DFT results

compound & symmetry & system & theory & mean atomic volume [Å^3/atom] & measured \\
\hline
AlGeSb & P-3m1 & - & DFT (PBEsol) & 28 & - \\
Hf$_{2}$V$_{3}$Cr intermetallic & R$\bar{3}$m & - & HSE12s & 16 & - \\
MgAg$_{2}$SnSSe$_{3}$ & Cm & - & HSE06 hybrid DFT & 27 & - \\
Rh$_{5}$Sn intermetallic & Cmmm & - & HSE06 hybrid DFT & 14 & - \\
Co$_{3}$NiAl$_{4}$ intermetallic & Im$\bar{3}$m & - & r2SCAN meta-GGA & 12 & - \\
PbO2 & C2/m & at 12 GPa & SevenNet-0 (machine-learned potential) & 12 & PbO2 (P42/mnm) at ambient pressure: volume 13.87 Å³/atom (diffraction) \\
lutetium aluminum tantalum oxide (LuAlTa$_{2}$O$_{8}$) & Cmmm & - & r2SCAN meta-GGA & 12 & - \\
Na$_{4}$Se$_{3}$S & P3m1 & - & DFT (PBEsol) & 24 & - \\
lithium indium telluride (LiInTe$_{2}$) & P$\bar{3}$m1 & external pressure of 6 GPa & r2SCAN meta-GGA & 24 & - \\
HfO2 & C2/m & - & vdW-DF-C09 & 14 & HfO2 (P21/c): volume 11.53 Å³/atom (diffraction) \\
Pt$_{3}$Mg intermetallic & Pm$\bar{3}$m & - & LAK & 16 & Pt3Mg (P4/mmm): volume 14.00 Å³/atom (diffraction) \\
tin oxide (SnO$_{2}$) & Fddd & - & r2SCAN meta-GGA & 14 & SnO2 (P42/mnm): volume 11.91 Å³/atom (diffraction) \\
LiTaOsPb intermetallic & F$\bar{4}$3m & - & WC & 16 & - \\
La$_{2}$H$_{2}$Te$_{2}$SeS & Pm & - & rev-vdW-DF2 & 27 & - \\
triclinic BiTaO$_{4}$ & - & - & HSE06 hybrid DFT & 14 & BiTaO4 (Pnna): volume 13.72 Å³/atom (diffraction) \\
Al$_{2}$NP & R3m & -3.6% biaxial strain parallel to (0001) & HSE06+D3(BJ) & 14 & - \\
Al3BAs4 & Amm2 & - & DFT-LDA & 20 & - \\
Mo4Ni3 & P6/mmm & - & PET-OMat-S (machine-learned potential) & 13 & - \\
chalcopyrite CuGaSe$_{2}$ & I$\bar{4}$2d & - & DFT-LDA & 21 & volume 21.76 Å³/atom (293 K, diffraction) \\
Ni$_{2}$CuIn intermetallic & P4/mmm & - & HSE06 hybrid DFT & 13 & - \\
NiCu$_{2}$ intermetallic & I4/mmm & [110] axis strained uniaxially by -1.6% & r2SCAN meta-GGA & 11 & - \\
Ca$_{8}$CoPt intermetallic & Fm$\bar{3}$m & - & r2SCAN meta-GGA & 35 & - \\
copper tin oxide (CuSnO$_{3}$) & Pnma & - & SevenNet-l3i5 (machine-learned potential) & 11 & - \\
ZrPtSTe$_{3}$ & Pm & - & r²SCAN+D3(BJ) & 26 & - \\